Crystal; Symmetry; System; observed; Functional; Remark; Result
ordered Ga0.4Al0.6P0.4As0.6; No. 8; +2.4% biaxial strain in the (001) plane; -; PET-OMat-S (machine-learned potential); -; volume 23 Å³/atom
Cu6SeS5; No. 156; +4.5% shear strain between [0001] and [1-100]; -; DFT-PBEsol; -; "nearest-neighbor distance averaged over all atoms 2.214 Å; shortest center-to-vertex distance in the S coordination polyhedron 2.109 Å; longest S bond length in the first coordination shell 2.350 Å"
wurtzite AlP; -; -; AlP (zincblende, F-43m): density 2.42 g/cm³ (298 K); DFT-PBEsol; -; "crystallographic density Dx 2.355 g/cc; nearest-neighbor distance averaged over all atoms 2.365 Å; lattice parameter along the a axis 3.859 Å; c-axis lattice parameter 6.337 Å; average Al-site bond length (4 nearest neighbors) 2.368 Å"
Li2RhGa; F-43m; +3% biaxial strain in the (001) plane; unstrained Li2RhGa (F-43m): volume 13.72 Å³/atom (diffraction); DFT-PBEsol; -; volume 13 Å³/atom
IrCo4; No. 139; -; -; MACE-MPA-0 (machine-learned potential); -; volume 12 Å³/atom
ordered In0.5Al1.5O3; No. 12; -; -; vdW-DF2; -; ΔEf -2.8 eV/atom
GaBN2; No. 115; -; -; DFT-HSE06; -; calculated VBM–CBM gap 4.4 eV
CdAl7; P4/mmm; -; -; DFT-PBEsol; -; volume 17 Å³/atom
CuPt-ordered Ga2PAs; R3m; +1.5% biaxial strain in the (11-20) plane; -; DFT-PBEsol; -; "strain energy per atom 4.919 meV atom⁻¹; avg. in-plane stress (+ = tension) 2.416 GPa"
Ga2AlP3; No. 156; -; -; HSE06@PBE; -; calculated direct band gap 2.819 eV
γ-HFeO2; No. 63; -; volume 9.26 Å³/atom (diffraction); DFT-r2SCAN; "not the ground state; doubtful: the cell's symmetry or starting geometry may have kept it from a lower structure"; volume 9 Å³/atom
A15 V3Pb; -; -; volume 15.04 Å³/atom (diffraction); DFT-r2SCAN; -; volume 16 Å³/atom